Simulation summary

We ran MACE-MPA-0+D3(BJ) (machine-learned potential) on MgHfN2 (I-42d) and found that its volume per atom is 13.8 Å³ per atom.

We ran r²SCAN on B2 Cl2 O3 Sn1 (P31m) (remark: doubtful) and found that its hole effective mass (harmonic mean over directions) is 1.205 m₀.

We ran GGA-PBEsol on Mg1 N1 Y3 (Pm-3m) (biaxially strained by -1.5% in the (001) plane) and found that its volume per atom is 22.0 Å³ per atom.

When Ba2 Bi2 O2 S2 Te1 (C2/m) is calculated with HSE06, the calculated E_gap is 2.11 eV.

When Si0.5Ge0.5 (diamond-type random alloy, Fd-3m) is measured, the highest zone-centre phonon is 490 cm⁻¹ (film, 300 K, Raman scattering). We ran r²SCAN on ordered Si0.5Ge0.5 (P-6m2) (remark: without LO-TO splitting) and found that its ω_max(Γ) is 471 cm^-1.

When K2PbGeBr6 (R3) (at 1.5 GPa) is calculated with PET-MAD-S 1.6 (machine-learned potential) (remark: without LO-TO splitting), the ω_max(Γ) is 170 cm^-1.

In experiments on unstrained S3 Sc2 (Fddd), the density is 2.91 g/cm³. We ran r²SCAN on S3 Sc2 (C2/m) (-1.5% [010] uniaxial strain) and found that its lattice parameter a is 13.87 Å, its b lattice parameter is 3.664 Å, its lattice parameter c is 8.645 Å, its density ρ is 2.916 g/cm3, its mean nearest-neighbour distance is 2.510 Å and its minimum first-shell distance around Sc is 2.450 Å.

We ran PET-MAD-S 1.6 (machine-learned potential) on TiTaMnNi (F-43m) (-0.5% biaxial strain in the (001) plane) and found that its volume per atom is 13.7 Å³ per atom.

When Nb1 Re1 S1 Se3 (P3m1) is calculated with rVV10 (remark: without LO-TO splitting), the ω_max(Γ) is 356 cm^-1.

When Nb1 O6 Rb2 Ta1 (Imm2) is calculated with GGA-PBEsol, the m_e* is 0.49 m₀.

We ran LDA on ordered Mg0.5Cd0.5S (R3m) (biaxially strained by +1.5% in the (0001) plane) and found that its volume per atom is 23.3 Å³ per atom.

When HfZrInGa (P4mm) is calculated with AM05+SOC, the electronic DOS in a window of about ±0.2 eV centered on the Fermi energy is 0.706 states/eV per atom and the average v_F is 4.049 10⁵ m/s.

When Ni3 Pb1 (P6_3/mmc) is calculated with MACE-MPA-0 (machine-learned potential), the shear modulus (VRH average) is 44.09 GPa, the Hill-averaged Young's modulus is 117.3 GPa, the elastic modulus C11 is 148.1 GPa, the elastic modulus C12 is 77.38 GPa, the elastic modulus C13 is 99.29 GPa and the elastic modulus C33 is 223.6 GPa.

We ran r2SCAN+SOC on Ti6MoSn (Pm-3) and found that its electronic DOS in a window of about ±0.2 eV centered on the Fermi energy is 1.719 states/eV per atom.

When Hg1 Na2 Se4 Si1 (I-42m) is calculated with MS2, the formation energy per atom is -0.68 eV per atom.

When Cl2 F2 Ta1 (P2/c) (4.5 GPa) is calculated with r2SCAN+rVV10, the wavenumber of the lowest-lying optical phonon at the Brillouin zone centre (negative if imaginary) is 76.12 cm^-1.

When Ag2 Al2 Cu3 (C2/m) is calculated with AM05 (remark: doubtful: it includes the strain energy of another functional's geometry), the formation energy per atom is -0.13 eV per atom.

We ran r²SCAN on CaNiN (P42/mmc) and found that its formation energy per atom is -0.76 eV per atom.

When Cd1 Hg2 S1 Te3 Zn1 (Amm2) (biaxially strained by -1.6% in the (001) plane) is calculated with r²SCAN (remark: without LO-TO splitting), the ω_max(Γ) is 233 cm^-1.

When Al2 Cu1 Rh2 (P3m1) is calculated with GGA-PBEsol, the (ρλ)_ab is 13.19 10⁻¹⁶ Ω m², the out-of-plane (c-axis) ρλ product is 20.51 10⁻¹⁶ Ω m², the Poisson's ratio ν_H in the Hill approximation is 0.363, the polycrystalline P-wave velocity is 5.574 km/s, the polycrystalline transverse sound velocity is 2.582 km/s and the θ_D from elastic constants is 353.1 K.

When Cd1 F6 Na1 Sc1 (P3) is calculated with HSE06, the lattice parameter a is 5.891 Å, the lattice parameter c is 3.361 Å, the density ρ is 4.838 g/cm3 and the mean nearest-neighbour distance is 2.215 Å.

When Al1 Ba2 Zn3 (Cm) is calculated with TM, the electronic DOS in a window of about ±0.2 eV centered on the Fermi energy is 0.699 states/eV per atom.

We ran MACE-MPA-0 (machine-learned potential) on wolframite-type NiMoO4 (P2/c) ((010) biaxial strain, ε_∥ = +2%, ε_⊥ = 0) (remark: not the ground state) and found that its ΔE vs. the undeformed cell is 9.098 meV/atom and its average in-plane stress (tensile positive) is 6.253 GPa.

We ran SevenNet-l3i5 (machine-learned potential) on Ga1 Ir1 Sr1 Ti1 (F-43m) and found that its polycrystalline P-wave velocity is 4.176 km/s, its polycrystalline transverse sound velocity is 1.852 km/s and its θ_D from elastic constants is 238.4 K.

We ran LDA on C1 Mg1 Ti3 (Pm-3m) and found that its bulk elastic modulus is 149 GPa.

We ran vdW-DF3-opt2 on InSn (Pm-3m) and found that its formation energy per atom is 0.02 eV per atom.

We ran GGA-PBEsol on Br6 K1 Sr2 Tl1 (R3) and found that its calculated minimum vertical band gap is 4.122 eV.

We ran PET-MAD-S 1.6 (machine-learned potential) on ScNb2Si2 (P4/mbm) and found that its formation energy per atom is -0.77 eV per atom.

We ran HSE06 on O6 Pb2 Sb1 Y1 (C2/m) (strained +4.5% in shear between [001] and [010]) and found that its calculated E_gap is 3.38 eV.

When alpha-SnS (Pnma) (+3% biaxial strain in the (001) plane, other dimensions held) is calculated with HISS, the wavenumber of the lowest-lying optical phonon at the Brillouin zone centre (negative if imaginary) is 34.25 cm^-1.

When C4 Mo2 Nb1 V1 (Cmmm) is calculated with optPBE-vdW (remark: doubtful: it includes the strain energy of another functional's geometry), the formation energy per atom is -0.25 eV per atom.

When ordered Nb3Mo0.5W1.5 (Amm2) is calculated with PET-OMAD-S (machine-learned potential), the volume per atom is 16.7 Å³ per atom.